Simulation summary

Calculations on monoclinic PtPd2Zn6 in C2/m ((001) in-plane biaxial strain of -0.75%) with vdW-DF-C09 yield a calculated Eg of 0.00 eV.
Calculations on monoclinic In2AlTeSe2 in Cm ((001) in-plane biaxial strain of -1%) with rev-vdW-DF2 yield a calculated Eg of 0.71 eV.
Calculations on monoclinic Sc2TaC2 in C2/c (-3% (001) biaxial strain, out-of-plane dimension fixed) with HISS+SOC yield a calculated Eg of 0.00 eV.
Calculations on ZrAu4 in I4/m (+1% biaxial strain in the (001) plane) with DFT-r2SCAN yield a calculated Eg of 0.00 eV.
Calculations on orthorhombic CoNi7B4 in Cmm2 with DFT-HSE06 yield a calculated Eg of 0.00 eV.
Calculations on tetragonal Hf4CoP in P4/mcc (uniaxial strain ∥ [001]: -1.5%) with DFT-PBEsol yield a calculated Eg of 0.00 eV.
With rSCAN, we obtain for rhombohedral COSe in R3m (under 2 GPa) a calculated Eg of 4.01 eV.
With DFT-PBEsol, we obtain for 21R-SiC (+4.5% shear deformation between [1-100] and [0001]) a calculated Eg of 1.50 eV. In experiments on unstrained SiC (21R, R3m), the band gap is 2.86 eV (4.2 K, indirect, exciton gap (exciton binding energy not added)).
Calculations on orthorhombic Cs4Au2BiP in Amm2 with rSCAN yield a calculated Eg of 1.23 eV.
With PBEsol+DMFT, we obtain for monoclinic VTa2Se4 in C2/m a calculated Eg of 0.00 eV.
With Hartree-Fock, we obtain for monoclinic Mg2Hg2Se3S in Pm a calculated Eg of 7.57 eV.
With LAK, we obtain for cubic MnCo7 in Fm-3m ((001) in-plane biaxial strain of +2%) a calculated Eg of 0.00 eV.
With SOGGA11-X, we obtain for trigonal ZnGa2S4 in P-3m1 (under 8 GPa) a calculated Eg of 3.60 eV.
With DFT-HSE06, we obtain for tetragonal Lu4ZrAg5 in P4/mmm a calculated Eg of 0.00 eV.
With optPBE-vdW, we obtain for monoclinic SnWO5 in C2 (+3% strain along [010], no Poisson relaxation) a calculated Eg of 2.43 eV.
Calculations on a two-dimensional structure of WMoO6 with SCAN yield a calculated Eg of 1.57 eV.
With DFT (LDA), we obtain for HfZrSe6 in Pm (on the lattice of HfZrS6) a calculated Eg of 0.00 eV.
Calculations on Ca4Al4P4CN3 in I4mm with DFT (LDA) yield a calculated Eg of 0.00 eV.
Calculations on monoclinic La2ZnPtO6 in P2_1/c with evGW0@PBEsol yield a calculated Eg of 3.38 eV.
With HISS+SOC, we obtain for cubic Rh2AgGe in Fm-3m a calculated Eg of 0.00 eV.
Calculations on cubic SrTiO3 (+2.4% (111) biaxial strain, out-of-plane dimension fixed) with DFT-HSE06 yield a calculated Eg of 3.15 eV. Measurements on unstrained SrTiO3 (Pm-3m) find a band gap of 3.31 eV (powder, diffuse reflectance).
Calculations on monoclinic CuAlTe2 in Pm with r2SCAN+D3(BJ) yield a calculated Eg of 1.08 eV. In the lab, CuAlTe2 (I-42d) shows a band gap of 2.06 eV.
Calculations on cubic LaCu5 in F-43m with DFT-HSE06 yield a calculated Eg of 0.00 eV. Experimentally, LaCu5 (Haucke compound, P6/mmm) has a band gap of 0 eV (a metal, no gap).
With evGW0@PBEsol, we obtain for Mg3SnSi2O8 in C2/m (+2% biaxial strain in the (100) plane, other dimensions held) a calculated Eg of 4.03 eV.
Calculations on tetragonal V5CrRu4 in P4/mmm with optB88-vdW yield a calculated Eg of 0.00 eV.
Calculations on tetragonal Cs2InCl5 in P4/mmm with DD-r2SCANH yield a calculated Eg of 6.66 eV.
Calculations on LiZrPtGa in F-43m with HSE12s yield a calculated Eg of 1.65 eV.
Calculations on rhombohedral Ti2V2C3 in R3m with optB86b-vdW yield a calculated Eg of 0.00 eV.
With HSE06+D3, we obtain for CBrN in P4/nmm a calculated Eg of 6.55 eV.
Calculations on cubic HfZrRuCo in F-43m with DFT-HSE06 yield a calculated Eg of 0.00 eV.
With DFT-HSE06, we obtain for B-Ta2O5 (uniaxial strain ∥ [100]: +0.75%) a calculated Eg of 4.60 eV. When unstrained Ta2O5 (phase not stated) is measured, the band gap is 3.9 eV.
With DFT-PBEsol, we obtain for NaLa2TlSe3S in P1 a calculated Eg of 1.32 eV.